| compound | space group | case | method | remark | result | expt. |
|---|---|---|---|---|---|---|
| Ag2TaNbO6 | P4/m | - | MACE-MPA-0 (machine-learned potential) | - | incompressibility 160 GPa | - |
| Al₄Te₂SeS | P3m1, No. 156 | +2% uniaxial strain along [1-100] | PBE+D3(BJ) | - | mean transverse normal strain -0.461 % | - |
| SiO₂ | I4̄m2, No. 119 | -0.75% biaxial strain in the (100) plane | WC | - | average electron effective mass 0.93 m_0 | SiO2 (amorphous): electron mass = 0.5 m_e (film, tunnelling effective mass, thermally grown thin oxide, Fowler-Nordheim tunnelling) |
| Sc₃AlN₄ | C2/m, No. 12 | -1.6% biaxial strain in the (001) plane | PET-OMat-S (machine-learned potential) | - | volume per atom 10.6 Å^3/atom | - |
| alpha-V₂O₅ | Pmmn, No. 59 | - | r²SCAN | - | longest O–neighbour distance in the first coordination sphere 2.031 Å | - |
| Ta₃CB₂ | Amm2, No. 38 | on the lattice of Ta3CN2 | r²SCAN | - | N(E) within ~0.4 eV of EF 0.419 states/eV per atom | - |
| BaSrPb₂O₆ | Pmma, No. 51 | Pmma order with 67% unlike pairs | r²SCAN | doubtful | harmonic average of the effective mass of holes over crystal directions 0.759 m_0 | - |
| CdZnSSe | P3m1, No. 156 | at 2 GPa | PBE0 | - | computed bandgap energy 2.45 eV | Cd0.5Zn0.5S0.5Se0.5 (wurtzite, P63mc): band gap = 2.43 eV (film, 300 K, optical transmission) |
| NbPtS₄ | P2/m, No. 10 | - | AM05 | doubtful: it includes the strain energy of another functional's geometry | ΔEf -0.48 eV per atom | - |
| BN | Fmm2, No. 42 | -2.4% uniaxial strain along [100] | LDA (VWN) | - | harmonic average of the effective mass of holes over crystal directions 0.884 m_0 | - |
| Ti₅C₂N₃ | I4/mmm, No. 139 | -1% biaxial strain in the (110) plane | GGA-PBEsol | - | N(E) within ~0.2 eV of EF 0.325 states/eV per atom; energy difference ΔE with respect to the unstrained lattice 4.323 meV per atom; average in-plane stress (tensile positive) -7.289 GPa | - |
| CaSrHg₂ | Fm3̄m, No. 225 | - | PBE+rVV10L | - | volume per atom 29.2 Å^3/atom | - |